Task: estimate the PBEsol result for the (11-20) surface of InGaP2 (P3m1) (8.0 Å film).
Answer: electron affinity 3.81 eV

Task: estimate the LDA result for the (100) surface of orthorhombic Pd2InAs (Pmn21) (5.3 Å thick film).
Answer: N(E) within ~0.2 eV of E_F 0.433 states/eV per atom

Task: estimate the SevenNet-0 (machine-learned potential) result for the point defect Al(Nb) in hexagonal TaNbSe2Te2 (P-6m2) (1-in-4 replacement) (remark: doubtful: it includes the strain energy of another functional's geometry).
Answer: ΔE_sub 1.40 eV

Q: What does PBE give for the (110) surface of diamond (carbon) (H-terminated 8.8 Å slab)?
A: The VBM depth below vacuum is 3.14 eV.

Q: What does PBE give for the (11-20) surface of PtCu2 (P-3m1) (6.7 Å film)?
A: The surface energy per unit area is 1.73 J/m2.

Q: What does TPSS give for tetragonal barium tellurate (I41/a) (remark: doubtful: it includes the strain energy of another functional's geometry)?
A: The heat of formation is -1.74 eV atom⁻¹.

Q: What does PBE give for the point defect N(O) (site 1 of 5) in triclinic magnesium pyroborate (N doping level: 10%) (remark: doubtful)?
A: The largest local spin magnetic moment μ_spin is 0.573 μ_B.

Task: estimate the r2SCAN result for the (11-20) surface of rhombohedral ScInN2 (R-3m) (11.5 Å thick film).
Answer: VBM depth below vacuum 4.21 eV

Q: What does PBEsol give for the (001) surface of Ruddlesden-Popper strontium orthotitanate (I4/mmm) (12.5 Å thick film)?
A: The surface energy per unit area is 0.72 J/m2.

Q: What does PBE give for the (001) surface of orthorhombic HfTa2Si6 (C222) (6.6 Å thick film)?
A: The N(E) within ~0.2 eV of E_F is 0.935 states/eV per atom.

Task: estimate the HSE06@PBE result for the point defect V(Se)^0 in hexagonal Ga2TeSe (P63mc) (cell size N_atoms = 32).
Answer: calculated maximum bandgap in the neighbourhood of the Fermi energy 0.561 eV and calculated HOMO-LUMO gap 0.561 eV
Experimentally, GaTe0.5Se0.5 (alloy, monoclinic, C2/m) has a band gap of 1.8 eV (nanostructure, photoluminescence).

Task: estimate the revPBE result for a sheet of GeSe.
Answer: electron affinity 3.19 eV

Q: What does PBEsol give for a freestanding sheet of BiSbSe2Te (remark: doubtful: it includes the strain energy of another functional's geometry)?
A: The enthalpy of mixing from the two-dimensional end members Bi2Se2Te and Sb2Se2Te of the same structure type is -1.110 meV per atom.

Q: What does PBEsol give for the (11-20) surface of trigonal Li2ZnSi3 (P3m1) (6.1 Å thick film)?
A: The N(E) within ~0.2 eV of E_F is 0.367 states/eV per atom.

Task: estimate the PBE result for cubic Ag4Br3Cl (Pm-3m).
Answer: heat of formation -0.40 eV atom⁻¹

Q: What does r2SCAN give for the point defect C(As) in tetragonal Ga3As2P (I-4m2) (1-in-10 replacement)?
A: The length of lattice vector a is 3.910 Å, the c lattice constant is 16.48 Å, the average distance from the dopant site to its 4 nearest neighbors is 2.022 Å and the volumetric strain based on volume per atom is -4.032 %.

Task: estimate the TPSS result for tetragonal TaTiMo10 (I4/mmm) (remark: doubtful: it includes the strain energy of another functional's geometry).
Answer: ΔE_mix vs. P4/mmm TiMo5 and P4/mmm TaMo5 -4.403 meV per atom

Task: estimate the r2SCAN result for the (100) surface of tetragonal ThSbTe (P4/nmm) (10.9 Å thick film).
Answer: N(E) within ~0.2 eV of E_F 0.427 states/eV per atom

Q: What does WC give for a neutral Al-on-Ga antisite (site 3 of 3) in In2Ga3AlN6 (Pm) (24-atom cell, from the pure elements) (remark: doubtful: it includes the strain energy of another functional's geometry)?
A: The formation enthalpy is -1.64 eV.

Task: estimate the PBEsol result for the point defect In(Al) (11-fold site) in trigonal Ti2NbAl3 (P-3m1) (1-in-18 replacement).
Answer: ΔE_sub 0.52 eV

Q: What does PET-OMat-S (machine-learned potential) give for rhombohedral K6NbSbSe8 (R3)?
A: The Hill shear modulus is 7.40 GPa, the Young's modulus E in the Hill approximation is 18.89 GPa, the highest zone-center phonon frequency of the computed cell is 314.5 cm^-1, the ΔE_mix vs. R3c K3SbSe4 and R3c K3NbSe4 is -1.627 meV per atom, the Voigt-Reuss-Hill Poisson ratio ν_VRH is 0.277 and the longitudinal wave speed c_L in a polycrystal is 2.694 km s⁻¹.

Q: What does LDA give for the (110) surface of B2 nickel monoaluminide (Pm-3m) (16.2 Å thick film)?
A: The N(E) within ~0.2 eV of E_F is 0.433 states/eV per atom.

Task: estimate the CHGNet 0.3.0+D3(BJ) (machine-learned potential) result for the (010) surface of monoclinic Al2Ga2P2AsSb (Cm) (6.0 Å thick film).
Answer: surface energy per unit area 0.65 J/m2

Q: What does LDA (VWN) give for a (010)-cut slab of IrPt (t ≈ 8 Å, outermost Ir atoms replaced with Co)?
A: The net magnetic moment μ is 0.55 Bohr magnetons per atom.